{"formula": "alpha-B", "sg": "R-3m", "case": "+2.4% biaxial strain in the (11-20) plane", "xc": "GLLB-SC", "electron effective mass [electron masses]": 0.55, "experiment": "unstrained B (β-rhombohedral, R-3m): electron mass = 4.5 m_e"}
{"formula": "MoCuAl2", "sg": "P4/mmm", "case": "-1.2% biaxial strain in the (100) plane", "xc": "r²SCAN", "volume [Å³ per atom]": 14}
{"formula": "CaO8Sb2Sn", "sg": "C2/m, no. 12", "xc": "r²SCAN", "formation energy [eV per atom]": -2.0}
{"formula": "CuRu3Y2", "sg": "R-3m, no. 166", "xc": "LDA", "density of states within about 0.2 eV of the Fermi level [states/eV per atom]": 1.081}
{"formula": "AgCoSb6", "sg": "R-3, no. 148", "xc": "r²SCAN", "remark": "without LO-TO splitting", "highest zone-center phonon [cm⁻¹]": 218}
{"formula": "CuCrS2 (copper chromium disulfide)", "sg": "P63/mmc, no. 194", "xc": "MACE-MPA-0 (machine-learned potential)", "volume [Å³ per atom]": 19, "experiment": "CuCrS2 (R3m): volume = 16.35 Å³/atom (300 K, diffraction)"}
{"formula": "antifluorite magnesium methanide", "case": "-1.5% biaxial strain in the (001) plane", "xc": "DD-r2SCANH", "computed band gap [eV]": 1.6}
{"formula": "AlNbW2", "sg": "I41/amd, no. 141", "xc": "GGA-PBEsol", "density of states within about 0.4 eV of the Fermi level [states/eV per atom]": 0.837, "shear modulus (Hill average) [GPa]": 61.33, "Young's modulus (Hill average) [GPa]": 168.3, "highest zone-centre vibration of the computed cell [cm⁻¹]": 310.8, "energy relative to the I4/mmm order [meV/atom]": -15.26, "Poisson's ratio (Hill average)": 0.372}